sodium lanthanum tantalum oxide (NaLaTa2O6) [P4/mmm] | DFT (LDA) (remark: doubtful: it includes the strain energy of another functional's geometry) | formation energy per atom: -3.11 eV atom⁻¹
O1-NiO2 [P-3m1], +0.5% biaxial strain in the (0001) plane | PET-MAD-S 1.6+D3(BJ) (machine-learned potential) | atomic volume: 10.0 A^3/atom
yttrium indium nitride (YIn4N5) [Immm] | PET-OMAD-S (machine-learned potential) | incompressibility: 159 GPa
PbSi4C5 [R3m], +2.4% (0001) biaxial strain | DFT-PBE | atomic volume: 12.4 A^3/atom
α-CsPbI3 [Pm-3m] | GW (G₀W₀@PBE) | computed band gap: 1.90 eV
B4As3Sb [Cm], -3% biaxial strain in the (001) plane | HSE06@PBE | computed minimum direct band gap: 2.010 eV
aluminum barium niobium oxide (AlBa2NbO6) [P4/mmm] | DFT-r2SCAN (remark: without LO-TO splitting) | highest Γ-point phonon frequency: 684 cm^-1
CaMg4Y intermetallic [P-6m2], -1.6% (0001) biaxial strain | DFT-r2SCAN | average DOS within approximately ±0.4 eV of the Fermi level: 0.713 states/eV per atom
Lu5Sn3 intermetallic [P63/mcm] | DFT-r2SCAN | atomic volume: 26.1 A^3/atom
chalcopyrite zinc tin antimonide, +2.4% (001) biaxial strain | DFT-PBEsol | strain energy: 6.965 meV/atom | mean in-plane stress σ_∥ (positive = tensile): 1.509 GPa
LiAlO2 (lithium aluminate) [P3m1] | DFT-r2SCAN | computed minimum direct band gap: 2.840 eV
hafnium tin sulfide (HfSn3S8), atomically thin sheet, in-plane ε_xx = ε_yy = -1% | DFT-PBEsol | average nearest-neighbour interatomic distance: 2.547 Å | thickness t measured between outermost atomic centres: 2.983 Å | shortest center-to-vertex distance in the Hf coordination polyhedron: 2.545 Å | longest Hf–X distance (X = first-shell neighbor): 2.545 Å
GeSi2 [P3m1] | DFT-r2SCAN | atomic volume: 20.9 A^3/atom
Hf3Si3N8 [P-6] | DFT (LDA) | directional harmonic mean hole mass ⟨1/m_h*⟩⁻¹: 1.760 m_0
gallium scandium nitride (Ga5ScN6) [R3] | PBEsol0 | computed band gap: 4.11 eV
CsCu2Br3 [Cmcm], +1% uniaxial strain along [010] | DFT-r2SCAN | cell parameter a: 9.665 Å | lattice constant b: 12.75 Å | unit-cell parameter c: 5.749 Å | crystal density: 4.685 g/cm3 | average nearest-neighbour interatomic distance: 2.670 Å | shortest center-to-vertex distance in the Cs coordination polyhedron: 3.670 Å; vs lab value: CsCu2Br3 (Cmcm): a = 9.871, b = 12.348, c = 5.813 Å (diffraction, on the paper's own axes)
awaruite (FeNi3) | DFT-PBEsol | second-order elastic constant C12: 180.7 GPa | second-order elastic constant C44: 152.9 GPa | maximum atom-resolved spin moment: 2.832 μ_B | Poisson's ratio ν_H in the Hill approximation: 0.289 | aggregate compressional wave velocity V_P: 6.423 km/s | aggregate shear-wave velocity V_S: 3.496 km/s; vs lab value: C12 = 148 GPa (298 K), C44 = 124 GPa (298 K), ordered moment = 3 μB (for Fe, ordered alloy, approximate value, neutron scattering)
NiMn intermetallic [R-3m] | DFT-PBEsol (remark: doubtful) | average DOS within approximately ±0.2 eV of the Fermi level: 1.668 states/eV per atom | average electron speed at the Fermi level: 2.806 10⁵ m/s
calcium lithium silicide (CaLi2Si2) [I4/mmm], pressurized to 6 GPa | DFT-PBEsol | average DOS within approximately ±0.2 eV of the Fermi level: 0.282 states/eV per atom
indium gallium phosphide (In2GaP3) [Imm2] | GW (G₀W₀@PBE) | computed band gap: 1.66 eV
ScGaBAs3 [P63mc] | PBE+D3(BJ) | formation energy per atom: -0.06 eV atom⁻¹
TiFe3 intermetallic [P4/mmm] | PET-OMat-S (machine-learned potential) | Hill-averaged shear modulus G_H: 73.74 GPa | VRH Young's modulus: 189.5 GPa | second-order elastic constant C11: 258.1 GPa | second-order elastic constant C12: 104.0 GPa | second-order elastic constant C13: 105.9 GPa | second-order elastic constant C33: 188.5 GPa
strontium zirconium niobium oxide (Sr3Zr2NbO9) [P-3m1], +1.5% axial strain in the [11-20] direction | DFT-PBE | atomic volume: 14.2 A^3/atom
potassium copper niobium nitride (KCuNbN2) [P-4m2], -0.8% (100) biaxial strain | DFT-PBE | atomic volume: 17.4 A^3/atom